Computed values

At the PBEsol level, Mn3AlC [Pm-3m] (remark: without LO-TO splitting) shows a highest zone-center phonon frequency of 764 cm⁻¹.

As measured, unstrained NaAuTe (P63/mmc) has a = 4.567, c = 8.483 Å (diffraction). At the PBE level, NaAuTe [P63/mmc] (under uniaxial strain of -0.5% in the [0001] direction) shows a lattice constant a of 4.702 Å, a lattice constant c of 8.643 Å, a density of 6.974 g/cm³, a mean distance to the nearest neighbour of 2.967 Å, a shortest distance from Au to its first shell of neighbours of 2.715 Å and a longest distance from Au to its first shell of neighbours of 2.715 Å.

According to PBE, Cu2NF [P-4m2] (-0.8% biaxial strain parallel to (001)) has a lattice constant a of 2.918 Å, a lattice constant c of 5.635 Å, a density of 5.543 g/cm³, a mean distance to the nearest neighbour of 1.958 Å, a shortest distance from Cu to its first shell of neighbours of 1.882 Å and a longest distance from Cu to its first shell of neighbours of 1.882 Å.

According to r²SCAN, CoIn2F8 [P21/c] has a net magnetic moment of 0.27 μB per atom.

At the LDA level, HfTi2VO8 [P2] (under uniaxial strain of +2% in the [010] direction) shows a lattice constant a of 5.287 Å, a lattice constant b of 5.455 Å, a lattice constant c of 5.488 Å, a density of 5.434 g/cm³, a mean distance to the nearest neighbour of 1.911 Å and a shortest distance from V to its first shell of neighbours of 1.871 Å.

According to PBE, Ba2SnZrO6 [P4/mmm] has a mean electron effective mass of 0.31 electron masses.

At the MACE-MPA-0 (machine-learned potential) level, In2Al2P3Sb [Pm] shows an elastic Debye temperature of 296.3 K.

At the PET-OMat-S (machine-learned potential) level, CrMoC2 [P4/mmm] shows a volume of 9.7 Å³ per atom.

According to PBEsol, MoNbN2 [P-6m2] has a lattice constant a of 2.932 Å, a lattice constant c of 5.445 Å, a density of 8.880 g/cm³, a mean distance to the nearest neighbour of 2.165 Å and a shortest distance from Mo to another atom of 2.157 Å.

According to optB86b-vdW, MnFeNi6 [P4/mmm] has a density of states within about 0.2 eV of the Fermi level of 0.760 states/eV per atom, a spin polarisation near the Fermi level of -36.27 % and a largest spin moment on one atom of 3.231 μB.

According to WC, PtNi3GeSi3 [Pm] (+3% biaxial strain parallel to (010)) has a density of states within about 0.2 eV of the Fermi level of 0.349 states/eV per atom.

At the PBE level, PbLi2Sn [Fm-3m] (applied [110]–[001] shear of +1.5%) shows a mean distance to the nearest neighbour of 3.017 Å, a shortest distance from Li to its first shell of neighbours of 3.016 Å and a longest distance from Li to its first shell of neighbours of 3.065 Å.

At the HSE06@PBE level, an atomically thin sheet of CaCl2 (uniaxially strained in-plane by -3%, normal to a shortest lattice vector) shows a theoretical smallest direct gap of 7.732 eV.

At the PBE level, TbNi5Hg [R-3m] shows a volume of 14.4 Å³ per atom.

At the PBE level, Pb2SnTiO6 [R3m] (-1% biaxial strain parallel to (0001)) shows a lowest optical phonon at the zone centre (negative if imaginary) of -92.49 cm⁻¹, a mean electronic relative permittivity of 6.644, a long-wavelength refractive index (mean over directions) of 2.578 and a birefringence (extraordinary less ordinary index) of -0.032.

According to optB88-vdW, ordered MnSe0.25Te0.75 [P4mm] (remark: not the ground state) has a theoretical band gap of 0.00 eV.

At the PBEsol level, ordered Mg0.4Zn0.6O [Imm2] shows a lattice constant a of 3.244 Å, a lattice constant b of 16.18 Å, a lattice constant c of 4.516 Å, a density of 4.552 g/cm³, a mean distance to the nearest neighbour of 1.970 Å and a shortest distance from O to its first shell of neighbours of 1.965 Å.

At the PET-OMat-S (machine-learned potential) level, Pb6OTe5 [C2/m] (-1.2% biaxial strain in the (001) plane) shows an energy relative to the unstrained cell of 1.199 meV/atom and a mean in-plane stress, positive in tension of -0.479 GPa.

In the lab, AgIO3 (Pca21) shows a volume of 15.94 Å³/atom (diffraction). According to PBE, AgIO3 [P63] has a volume of 17.8 Å³ per atom.

In the lab, unstrained BeO (wurtzite, P63mc) shows an electronic permittivity of 2.95. According to PBE, beta-BeO (+2% biaxial strain parallel to (001)) has a lowest optical phonon at the zone centre (negative if imaginary) of 195.8 cm⁻¹ and a mean electronic relative permittivity of 3.024.

Experiment gives CuGaTe2 (I-42d) a formation enthalpy of -0.4358 eV/atom. At the PET-MAD-S 1.6 (machine-learned potential) level, CuGaTe2 [R3m] (remark: doubtful: it includes the strain energy of another functional's geometry) shows a formation energy of 0.01 eV per atom.

Experimentally, SrTiO3 (Pm-3m) has an electron mass of 1.3 m_e (density-of-states, degenerate n-type, Schottky barrier tunnelling). At the LDA level, SrTiO3 [P4mm] shows a mean electron effective mass of 0.52 electron masses.

According to PBE, Zn2SbBr [R-3m] has a volume of 24.3 Å³ per atom.

At the PET-OMAD-S+D3(BJ) (machine-learned potential) level, ZrTiN2Br2 [Pmm2] shows a formation energy of -1.70 eV per atom.